At the GGA-PBE level, fluorite TiO2 (Fm-3m) shows a lowest q = 0 optical phonon frequency ν_opt (minus sign if imaginary) of -89.98 cm^-1. According to GGA-PBE, monoclinic InAl5 (P2/m) (+2.4% uniaxial strain along [001]) has a volume per atom of 18.6 Å3/atom. At the MACE-MPA-0 (machine-learned potential) level, monoclinic ZnSiO3 (C2/m) (+3% uniaxial strain along [010], other dimensions held) shows an energy difference ΔE with respect to the unstrained lattice of 8.154 meV atom⁻¹ and a uniaxial normal stress (compression negative) of 8.405 GPa. At the LAK level, Si (remark: without LO-TO splitting) shows a maximum zone-center phonon frequency (no LO-TO splitting) of 518 cm^-1. As measured, it has a highest zone-centre phonon of 15.56 THz, or 519 cm⁻¹ (diamond, Raman spectroscopy). According to GLLB-SC, trigonal CdZnSeTe (P3m1) (+3% biaxial strain in the (10-10) plane) has a computed direct gap Eg,dir of 0.923 eV. According to optB88-vdW, L12 MgAg3 (Pm-3m) (+1.5% biaxial strain in the (001) plane) (remark: doubtful) has an energy difference ΔE with respect to the unstrained lattice of 2.330 meV atom⁻¹. At the MACE-MPA-0 (machine-learned potential) level, monoclinic V4GeSn3 (Cm) shows a volume per atom of 19.5 Å3/atom. According to LDA, NiSi2 (Fm-3m) (-0.8% biaxial strain in the (110) plane) has a volume per atom of 12.7 Å3/atom. Measurements on unstrained NiSi2 (Fm-3m) find a volume of 13.17 Å³/atom (diffraction).